Simulation summary

NbRuMo₂ in P4/mmm / r2SCAN / volume: 15.7 Å³ per atom
HfO₂ (hafnia) in P4₂/nmc, +1.5% uniaxial strain along [001] / LDA / volume: 10.7 Å³ per atom [expt.: unstrained HfO2 (P21/c): volume = 11.53 Å³/atom (diffraction)]